Simulation summary

ordered In0.75Al0.25As [#160], uniaxial strain ε = +2.4% along [11-20]
functional: LDA
cell volume per atom: 26.4 Å³/atom

V6RhPd [#200]
functional: SevenNet-0 (machine-learned potential)
vL (polycrystal): 5.920 km/s
transverse sound velocity vt of the polycrystalline aggregate: 2.295 km/s
Debye temperature from elastic constants: 322.7 K

Mg2Zn3S3Te2 [#160]
functional: revPBE0
theoretical Eg: 1.99 eV

MnPd7 [#225], cell parameters taken from MnFe7
functional: LDA
density of electronic states g(E) within roughly 0.2 eV on either side of the Fermi level: 1.278 states/eV per atom
spin polarization P close to the Fermi level: 5.50 %
highest spin magnetic moment among all atomic sites: 3.417 μB

ordered AlP0.5Sb0.5 [#8]
functional: PBEsol+D3
remark: doubtful: it includes the strain energy of another functional's geometry
formation energy: -0.30 eV/atom

ordered MgSe0.4Te0.6 [#119]
functional: r2SCAN
lowest optical phonon frequency at Γ (imaginary shown as negative): 42.52 1/cm
average ε∞: 4.738
directionally averaged long-wavelength refractive index: 2.177
Δn (ne − no): 0.003

NaCoO2 (sodium cobalt oxide) [#129]
functional: PBEsol
remark: not the ground state
formation energy: -1.07 eV/atom

Ti2WCu [#225]
functional: HSE06
remark: without LO-TO splitting
highest optical phonon frequency at Γ: 270 1/cm

Au2CdGeTe4 [I-42m]
functional: r2SCAN
cell volume per atom: 31.6 Å³/atom

ZnCu [#187]
functional: AM05
cell volume per atom: 12.4 Å³/atom
experiment: ZnCu (Pm-3m): volume = 12.77 Å³/atom (diffraction)

Ca3Ga2As4 [#15]
functional: r2SCAN
average nearest-neighbor distance at the 2-coordinate As site: 2.481 Å

InAu2AsS4 [#1]
functional: PBEsol
unit-cell parameter b: 6.144 Å
cell parameter along the c axis: 6.577 Å
crystal density: 6.207 g/cc
mean nearest-neighbour (NN) spacing: 2.321 Å
shortest bond length from As to its first coordination sphere: 2.307 Å
distance from arsenic to the furthest atom in its first coordination sphere: 2.347 Å

LuIr [P63/mmc], +2.4% uniaxial strain along [0001], other dimensions held
functional: LDA
density of electronic states g(E) within roughly 0.2 eV on either side of the Fermi level: 0.959 states/eV per atom
mean carrier speed at the Fermi energy: 3.318 10⁵ m/s

TiAuIn2 [#123], uniaxial strain ε = -1.2% along [001]
functional: MS2
cell volume per atom: 18.6 Å³/atom

CoGaSn [#216]
functional: LDA
density of electronic states g(E) within roughly 0.2 eV on either side of the Fermi level: 0.648 states/eV per atom
mean carrier speed at the Fermi energy: 6.108 10⁵ m/s

chalcostibite copper antimony disulfide, -1.6% biaxial strain parallel to (001)
functional: HSE06
distance from copper to the furthest atom in its first coordination sphere: 2.326 Å
strain component in the direction normal to (001): 1.267 %